First-principles data

Compound & Symmetry & System & measured & Method & Remark & Calculated band gap [eV] \\
\hline
orthorhombic ordered Sn$_{0.5}$Ge$_{0.5}$O$_{2}$(1 0 0) & #65 & 9.7 Å film & - & HSE06@PBE & - & 2.13 \\
GdScO3 & P-3m1 & - & - & B3LYP & - & 5.47 \\
tetragonal ordered Hf$_{0.5}$Ti$_{0.5}$SiO$_{4}$ & #119 & - & - & PBE & - & 2.51 \\
rhombohedral Ge1 O3 Ti1 & #148 & 2D slab, 1 layer & - & HSE06 & - & 2.88 \\
In2NAs & R3m & (11-20) surface, 3.9 Å film & - & PBEsol & - & 1.32 \\
Al$_{2}$O$_{3}$ (aluminum oxide) & - & (0001) surface slab, about 9 Å thick, with Sc for the outermost Al & - & HSE06 & - & 2.71 \\
monoclinic Ba1 I1 P1(0 1 0) & #9 & 5.1 Å film & - & r2SCAN & doubtful: the cells may differ in a second way, such as a distortion that only some of them made, so their differences needn't come from the stated change & 1.50 \\
rhombohedral ordered ZnS$_{0.5}$Te$_{0.5}$(11$\bar{2}$0) & #160 & 8.2 Å film & bulk ZnS0.5Te0.5 (alloy): band gap = 2.36 eV & HSE06@PBE & - & 2.62 \\
hexagonal ordered CsCdCl$_{1.5}$Br$_{1.5}$ & #187 & - & - & PBE0 & - & 5.07 \\
diamond (carbon) & - & (1 1 0)-oriented surface, 5.0 Å film, hydrogen-capped & bulk C (diamond, Fd-3m): band gap = 5.4 eV (300 K) & PBEsol & - & 2.35 \\
Au1 Pd1 & - & (11$\bar{2}$0) surface slab, about 8 Å thick, with Cu for the outermost Au & - & PBE & - & 0.00 \\
orthorhombic PbSe (lead(II) selenide) & #63 & 2D slab, 1 layer & bulk PbSe (phase not stated): band gap = 0.27 eV (300 K, direct, at L point) & PBE0@PBE & - & 2.56 \\
alpha-gallium germanium telluride & - & - & - & HSE06 & - & 0.69 \\
monoclinic ordered NbMoS$_{1.5}$SeTe$_{1.5}$ & #6 & - & - & SCAN & - & 0.00 \\
monoclinic ordered Ge$_{0.5}$SiSn$_{0.5}$C(0 1 0) & #8 & 3.4 Å film & - & PBE & - & 1.27 \\
Hf2NbTi2C5 & Imm2 & - & - & r2SCAN & - & 0.00 \\
CoMnP2 & Pmn21 & (010) surface, 5.1 Å film & - & PBEsol & doubtful & 0.00 \\
Cs2HfS3 & P21/m & - & - & HSE06@PBE & - & 2.53 \\
trigonal ordered Cd$_{0.25}$Zn$_{0.75}$S(11$\bar{2}$0) & #156 & 9.8 Å film & Cd0.25Zn0.75S (alloy, P63mc): band gap = 3.2 eV (film, optical absorption) & PBE & - & 2.16 \\
AlB2-type magnesium diboride(11$\bar{2}$0) & #191 & 4.6 Å film & bulk MgB2 (P6/mmm): band gap = 0 eV (a metal, no gap) & PBE+D3(BJ) & - & 0.00 \\
Ge2STe & Cm & (010) surface, 4.0 Å film & - & LDA & - & 0.82 \\
tetragonal Ca2 Ga1 O6 Ta1 & #87 & - & - & MS2 & - & 4.60 \\
RhAsSe3 & C2/m & - & - & r2SCAN+rVV10 & - & 0.00 \\
AlB2-type niobium diboride(11$\bar{2}$0) & #191 & 9.3 Å film & bulk NbB2 (P6/mmm): band gap = 0 eV (a metal, no gap) & WC & - & 0.00 \\